Computed values

1. (10-10)-oriented LaVN2 surface in #152, 16.0 Å thin film: PBEsol (remark: doubtful) largest spin moment on one atom 0.649 μB
2. NbMnRu2 in #123, point defect Ru_Nb⁰, 32-atom supercell, elemental reference states: r2SCAN formation energy 2.50 eV
3. La4HfAs5 in #79: SevenNet-l3i5 (machine-learned potential) volume 27.4 Å³ per atom
4. (010)-oriented LaY5Sb6 surface in #12, 13.1 Å thin film: r2SCAN surface energy 1.15 J/m²
5. CdI2-type zirconium(IV) telluride, point defect Ir_Zr, on 1 of 9 sublattice sites: r2SCAN+rVV10 lattice constant a 3.941 Å, lattice constant c 6.748 Å, mean distance from the doped site to its 6 nearest neighbours 2.743 Å, change in volume per atom -1.761 %
6. Ti4CoPt3Si4 in Pm, Ni substituting for Pt (site 2 of 3), 1 in 6: r2SCAN density of states within about 0.4 eV of the Fermi level 0.540 states/eV per atom
7. (0001)-oriented Mn3Ga4 surface in #166, 13.0 Å thin film: PBEsol magnetic moment 1.04 μB per atom
8. CdZn3S4 in R3m, (11-20) surface, 7.7 Å film: HSE06 calculated band gap 3.32 eV; vs experimental value: Cd0.25Zn0.75S (alloy, P63mc): band gap = 3.2 eV (film, optical absorption)
9. (101)-oriented Co5BSi2 surface in #140, 7.7 Å thin film: PBEsol magnetic moment 0.43 μB per atom
10. (110)-oriented CrB-type YGe surface, 7.9 Å thin film: r2SCAN surface energy 1.64 J/m²
11. (100)-oriented YTi2Rh2 surface in #139, 6.3 Å thin film: r2SCAN surface energy 1.78 J/m²
12. In3GaTeSe3 in #6: r2SCAN+D3(BJ) mean spacing of the layers 8.486 Å
13. Ti4Si2CN in #164, point defect Al_Si, on 1 of 8 sublattice sites: HSE06 (remark: doubtful: it includes the strain energy of another functional's geometry) substitution energy 0.15 eV
14. ferroelectric lithium metatantalate, point defect Rh_Li, on 1 of 8 sublattice sites: optB88-vdW (remark: doubtful: it includes the strain energy of another functional's geometry) substitution energy 5.65 eV
15. Zr3CoPtNiAl3 in #143, point defect O_i⁰, 27-atom supercell, elemental reference states: TM (remark: doubtful: it includes the strain energy of another functional's geometry) formation energy -2.23 eV
16. (100)-oriented InGaAl2P4 surface in #121, 8.4 Å thin film: PBEsol ionization energy 5.37 eV